We ran HSE06 hybrid DFT on barium titanium selenide in Pm-3m and found that its calculated VBM–CBM gap is 0.00 eV. As measured, BaTiSe3 (P31c) has a band gap of 0.2 eV (lowest absorption edge in polarised infrared transmission).
When CCl₂OS in P2₁/c is calculated with rMS-RPBEl (remark: doubtful: it includes the strain energy of another functional's geometry), the enthalpy of formation is -0.29 eV per atom.
When Mo₆Al₇ in R-3m is calculated with r2SCAN meta-GGA, the cell volume per atom is 14.8 A^3/atom.
We ran HSE12s on Fe3Co2Ni in C2/m (at 9 GPa) and found that its calculated VBM–CBM gap is 0.00 eV.
We ran r²SCAN+rVV10 on C26H18N4Ni in Cmc21 (at 1.5 GPa) and found that its hole eff. mass (directional harmonic avg.) is 2.882 mₑ.
We ran r2SCAN meta-GGA on SrSnHf2O6 in R3 and found that its elastic stiffness c13 is 44.19 GPa, its elastic stiffness c33 is 60.75 GPa, its elastic stiffness c44 is 30.61 GPa, its ν_H is 0.288, its polycrystalline longitudinal elastic wave velocity v_l is 4.205 km s⁻¹ and its isotropic aggregate V_S is 2.295 km s⁻¹.
When Co₂Pt in Cmcm (-2.4% [100] uniaxial strain) is calculated with MEAM (force field), the elastic strain energy is 4.719 meV/atom and the tension-positive uniaxial stress is -5.081 GPa.
When Y2NbVO8 in I-4m2 is calculated with DFT (PBEsol), the cell volume per atom is 13.7 A^3/atom.
We ran r2SCAN meta-GGA on iridium diboride in Pmmn and found that its distance from Ir to its farthest first-shell neighbor is 2.257 Å.
When MgIn₂GaSn₂ in Ibam is calculated with HSE06 hybrid DFT, the calculated VBM–CBM gap is 0.00 eV.
We ran MACE-MPA-0 (machine-learned potential) on Pb₂MgSbBi in Cmc2₁ and found that its Voigt–Reuss–Hill shear modulus is 9.21 GPa, its Young's modulus (Voigt–Reuss–Hill average) is 25.05 GPa, its ν_H is 0.360, its polycrystalline longitudinal elastic wave velocity v_l is 2.326 km s⁻¹, its isotropic aggregate V_S is 1.087 km s⁻¹ and its elastic Debye temperature θ_D is 113.8 K.
When Zn₂HgSe₃ in P1 is calculated with EV93, the CBM effective mass is 0.15 mₑ.
We ran r2SCAN meta-GGA on CdHfPd₂ in Fm-3m and found that its bulk elastic modulus is 154 GPa.
When HfTiRuFe in P4mm is calculated with PET-OMat-S (machine-learned potential), the elastic stiffness c44 is 68.18 GPa, the ν_H is 0.294, the polycrystalline longitudinal elastic wave velocity v_l is 5.288 km s⁻¹, the isotropic aggregate V_S is 2.854 km s⁻¹ and the elastic Debye temperature θ_D is 383.9 K.
When Ni₃AgSb₂Bi in Cm ([001] axis strained by +1.5%, remaining dimensions unchanged) is calculated with DFT-LDA, the density of states within about 0.2 eV of the Fermi energy is 0.463 states/eV per atom.
When Ti₂TaNbNi₂Al₁₀ in I4/mmm is calculated with SevenNet-l3i5 (machine-learned potential), the enthalpy of formation is -0.37 eV per atom.
We ran r²SCAN+rVV10 on NbRu₂Co in Pmm2 and found that its cell volume per atom is 13.5 A^3/atom.
When Cr2O3 in Immm (spins parallel) is calculated with r2SCAN meta-GGA, the largest single-site spin moment (m_max) is 2.431 μ_B. Experiment gives Cr2O3 (corundum, R-3c) an ordered moment of 2.8 μB (for Cr, neutron diffraction).
When BeCuGaTe₃ in Cc is calculated with MS1, the calculated VBM–CBM gap is 0.97 eV.
We ran r2SCAN meta-GGA on Sc₄PtPd₂Zn in R-3m and found that its cell volume per atom is 18.0 A^3/atom.
When Co2NiGa in P4/mmm is calculated with r2SCAN meta-GGA, the net magnetic moment μ is 0.81 μB/atom.
When Cd5PbS3Se3 in P3m1 (on the lattice of Cd5HgS3Se3) is calculated with r²SCAN+D3(BJ), the calculated smallest direct gap is 1.650 eV.
We ran DFT (PBEsol) on HfZrCo2B6 in C2/m and found that its calculated VBM–CBM gap is 0.00 eV.
When Nb₂MoSe₂Te₄ in P3m1 is calculated with PBEsol+DMFT, the maximum long-time d-shell magnetic moment in the paramagnetic phase is 0.279 μ_B, the largest instantaneous d-shell moment m_inst is 1.801 μ_B and the m*/m_band is 1.149.
We ran SCAN on HgGa₄P₄Te in R3m (remark: doubtful: it includes the strain energy of another functional's geometry) and found that its enthalpy of formation is -0.31 eV per atom.
When Ru3Pd3Al5Sn in Cmm2 (-0.5% biaxial strain in the (001) plane) is calculated with r2SCAN meta-GGA, the density of states within about 0.4 eV of the Fermi energy is 0.233 states/eV per atom, the elastic strain energy is 0.764 meV/atom and the direction-averaged in-plane stress σ_ip (positive for tension) is -1.695 GPa.
We ran r²SCAN+SOC on ScIrFeB₂ in I-4m2 and found that its density of states within about 0.2 eV of the Fermi energy is 0.415 states/eV per atom, its largest single-site spin moment (m_max) is 2.324 μ_B and its maximum absolute m_orb over all atomic sites is 0.082 μ_B.
When FeSi-type RuSi in P213 (+2.4% uniaxial strain along [110]) is calculated with N12-SX, the calculated VBM–CBM gap is 0.78 eV. Experimentally, unstrained RuSi (P213) has a band gap of 0.26 eV (electrical transport).
When monoclinic strontium acetylide is calculated with DFT (PBEsol), the ρ is 3.312 g/cc, the avg. NN distance r_NN is 1.749 Å, the lattice parameter a is 6.953 Å, the lattice parameter b is 4.372 Å, the lattice constant c is 7.728 Å and the cell angle beta (conventional cell) is 107.7 deg. As measured, it has a = 7.045, b = 4.468, c = 7.684 Å (powder X-ray diffraction, on the paper's own axes). As measured, SrC2 (I4/mmm) has a density of 3.19 g/cm³ (pycnometry).
When Ca₂In in Cmc2₁ is calculated with r2SCAN meta-GGA, the cell volume per atom is 33.1 A^3/atom. In the lab, Ca2In (Pnma) shows a volume of 32.53 Å³/atom (diffraction).
We ran BEEF-vdW on spinel tricobalt tetraselenide in Fd-3m and found that its cell volume per atom is 17.5 A^3/atom. When Co3Se4 (C2/m) is measured, the volume is 16.29 Å³/atom (diffraction).
We ran r2SCAN meta-GGA on TiPbSe in P4/nmm and found that its calculated VBM–CBM gap is 0.00 eV.